Computed values

| crystal | space group | system | functional | remark | result | measured |
|---|---|---|---|---|---|---|
| Pd8Ni3Pt | #1 | under uniaxial strain of -1.6% in the [100] direction | PET-OMat-S (machine-learned potential) | - | energy relative to the unstrained cell 0.945 meV/atom; uniaxial stress, positive in tension -1.333 GPa | - |
| Sn6GeSi3 | #160 | +3% (0001) biaxial strain | MS0 | doubtful: the k-mesh, or the interpolation on it, may be too coarse | density of states within about 0.2 eV of the Fermi level 0.067 states/eV per atom | - |
| C4H15B11Br6Sn | #2 | - | rVV10 | - | volume 13.3 Å³/atom | - |
| CdPtF6 | P-31c | - | r²SCAN | doubtful | hole mass (harmonic mean over directions) 6.179 m_e | - |
| baddeleyite titania | - | - | optB86b-vdW+U | - | volume 10.0 Å³/atom | volume 8.68 Å³/atom (diffraction) |
| CrPt5P | P4/mmm | spins up-up-down | AM05 | - | density of states within about 0.4 eV of the Fermi level 0.796 states/eV per atom; spin polarisation near the Fermi level 21.03 %; largest spin moment on one atom 2.987 μB; energy relative to the parallel start 85.58 meV per Cr atom | - |
| ScPtAgAl | #216 | - | HSEsol+SOC | - | volume 16.3 Å³/atom | - |
| Cu2ZnGa2S5 | Cm | +1.2% biaxial strain in the (010) plane | r²SCAN | - | lattice constant a 19.73 Å; lattice constant b 3.714 Å; lattice constant c 5.419 Å; density 4.282 g/cm³; mean distance to the nearest neighbour 2.289 Å; shortest distance from Ga to its first shell of neighbours 2.267 Å | - |